DFT results

crystal & symmetry & system & observed & functional & remark & formation energy [eV per atom] \\
\hline
ScTaTi$_4$ & F$\bar{4}$3m, cubic & - & - & DFT (PBEsol) & doubtful: it includes the strain energy of another functional's geometry & 0.3 \\
InGa$_5$Se$_6$ & Cm, monoclinic & - & - & PET-MAD-S 1.6+D3(BJ) (machine-learned potential) & - & -0.7 \\
TiPtSiP & P4/nmm, tetragonal & - & - & DFT (PBEsol) & - & -0.6 \\
Al$_3$PAs$_2$ & P6$_3$mc, hexagonal & - & - & PET-OMat-S+D3(BJ) (machine-learned potential) & - & -0.5 \\
AlB$_5$N$_4$P$_2$ & P3m1, trigonal & - & - & rVV10 & - & -0.1 \\
thiospinel CuCr$_2$S$_4$ & - & - & - & SevenNet-0 (machine-learned potential) & - & -0.7 \\
monoclinic HfO2 & P21/c & - & formation enthalpy = -1144.7 kJ/mol (monoclinic, 298 K) & r2SCAN meta-GGA & doubtful: it includes the strain energy of another functional's geometry & -3.8 \\
Ti3WIrCu5 & Amm2 & - & - & DFT (PBEsol) & - & -0.1 \\
SnZnO$_2$ & P3m1, trigonal & - & - & revPBE & - & -1.1 \\
ordered Hf$_{0.5}$Zr$_{0.5}$O$_2$ & P2$_1$2$_1$2, orthorhombic & - & - & RPBE & - & -3.3 \\
TiCu & R-3m & - & TiCu (P4/nmm): formation enthalpy = -19.2 kJ/mol (powder, high-temperature calorimetry) & DFT (PBE) & - & 0.1 \\
Hg$_2$ZnTe$_3$ & Imm2, orthorhombic & - & - & DFT-LDA & - & -0.2 \\
AuBiCl4 & C2/m & - & - & PBE+D3(BJ) & - & -0.7 \\
Ba$_2$SrTi$_3$O$_9$ & Cmmm, orthorhombic & - & - & DFT (PBEsol) & - & -3.2 \\
In$_2$AlSb$_3$ & C222$_1$, orthorhombic & - & - & r2SCAN meta-GGA & - & -0.2 \\
hexagonal FeTe & - & started as P63/mmc & - & DFT (PBEsol) & - & 0.0 \\